With PBEsol, we obtain for ordered SnS₀.₅Se₀.₅ (P2₁/c, monoclinic) a calculated energy gap of 0.5 eV.

With r2SCAN, we obtain for ordered Mg₀.₄Zn₀.₆O (Cm, monoclinic) ((001) biaxial strain, ε = -1.2%) a maximum distance from O to its first-shell neighbors of 1.981 angstrom and an ε_⊥ (normal to the (001) plane) of 1.565 %.

Calculations on Ta₃AlC₂ (P6₃/mmc, hexagonal) with PBEsol yield a formation enthalpy of -0.6 eV/atom.

Calculations on Ga₂AlBN₄ (P3m1, trigonal) with MACE-MPA-0 (machine-learned potential) yield a formation enthalpy of -0.7 eV/atom.

Calculations on ZrGeO4 (P-421m) with PBE yield a lowest zone-center optical phonon frequency (negative if imaginary) of 82.50 cm^-1.

With PBEsol, we obtain for Mg2HgZnO4 (P4/mmm) (+1.5% biaxial strain in the (100) plane, other dimensions held) a N(E) within ~0.2 eV of E_F of 0.103 states/eV per atom, a strain energy of 4.098 meV per atom and an average in-plane stress (tensile positive) of 4.410 GPa.

Calculations on Cd4PTe2Br (Pmm2) with PBE (remark: doubtful: the gap is so narrow that the bands may be inverted) yield a CBM effective mass of 0.07 m_e.

With PBEsol, we obtain for SrTiGeO5 (P21/c) (-1.2% biaxial strain in the (001) plane) a mean atomic volume of 13 Å^3/atom. Experiment gives unstrained SrTiGeO5 (P21/c) a volume of 12.75 Å³/atom (diffraction).

Calculations on Sn₂CSi (R3m, rhombohedral) ((0001) biaxial strain, ε = +1%) with PBE yield a mean atomic volume of 22 Å^3/atom.

With revPBE, we obtain for RuCo₅ (P2/m, monoclinic) (+0.5% [010] uniaxial strain) a N(E) within ~0.2 eV of E_F of 1.349 states/eV per atom, a spin polarization near the Fermi level of -46.64 % and a maximum site-projected spin moment of 1.830 Bohr magnetons.

Calculations on CuAu-ordered Ga₀.₅Al₀.₅As (P4̄m2, tetragonal) with PET-OMat-S (machine-learned potential) yield a mean atomic volume of 24 Å^3/atom.

With PBE+D3(BJ), we obtain for InS (P6₃/mmc, hexagonal) (fixed InSe cell) a CBM effective mass of 0.14 m_e. In experiments on unstrained InS (orthorhombic, Pnnm), the electron mass is 0.4 m_e.

With PBEsol, we obtain for Cs2SiSe3 (C2/m) a CBM effective mass of 1.20 m_e.

Calculations on TiRuNiSi2 (I-4m2) with SCAN yield a calculated energy gap of 0.0 eV.

Calculations on FeSn₂ (Fmmm, orthorhombic) (+2% [001] uniaxial strain) with PBEsol yield a calculated energy gap of 0.0 eV.

Calculations on Mo₃Nb₃CN₅ (P4mm, tetragonal) (fixed Ta₃Nb₃CN₅ cell) with rev-vdW-DF2 yield a N(E) within ~0.4 eV of E_F of 0.489 states/eV per atom.